First-principles data

PBEsol gives the (100) monoclinic InGaO₃ surface (12.7 Å thick) an ionisation energy of 6.7 eV.
PBE gives the (110) surface of MgO (Fm-3m) (6.0 Å film) an ionisation energy of 4.7 eV. Measurements on MgO (Fm-3m) find an ionisation energy of 6.7 eV (MIES).
PBEsol predicts that a (010)-oriented surface of orthorhombic TlVO₃ (thallium vanadium oxide) (Pbcm) (5.5 Å thick) has an ionisation energy of 7.1 eV.
PBEsol gives the (001) monoclinic RbBSe₃ surface (P2₁/c) (8.9 Å thick) an ionisation energy of 4.6 eV.
PBE+D3(BJ) gives the (010) orthorhombic ordered Mg₀.₆Zn₀.₄O surface (Immm) (4.3 Å thick) an ionisation energy of 5.2 eV.
PBE0@PBE gives the (001) cristobalite SiO₂ surface (P4₁2₁2) (8.9 Å thick) an ionisation energy of 9.8 eV. As measured, SiO2 (amorphous) has an ionisation energy of 9.4 eV.
HSE06@PBE predicts that an atomically thin sheet of trigonal ordered GaSe₀.₅S₀.₅ (P3̄m1) (2 monolayers) has an ionisation energy of 6.2 eV.
r2SCAN+D3(BJ) predicts that a sheet of SnO2 (P-3m1) (1 layer) has an ionisation energy of 8.8 eV. Experiment gives SnO2 (rutile, P42/mnm) an ionisation energy of 8.5 eV.
PBEsol predicts that a (110) film of SnPtTe4 (about 11 Å thick ({100} on the underlying cubic axes)) has an ionisation energy of 4.8 eV.
r2SCAN predicts that the (110) surface of chalcopyrite LiInTe2 (I-42d) (9.2 Å film) has an ionisation energy of 5.9 eV.
PBE+D3(BJ) gives the (010) monoclinic Ga₂GeSiO₇ surface (Cm) (12.2 Å thick) an ionisation energy of 7.4 eV.
PBEsol+D3 predicts that the (010) monoclinic ordered Sn₀.₅Si₀.₅O₂ surface (P2₁/c) (4.6 Å thick) has an ionisation energy of 7.9 eV.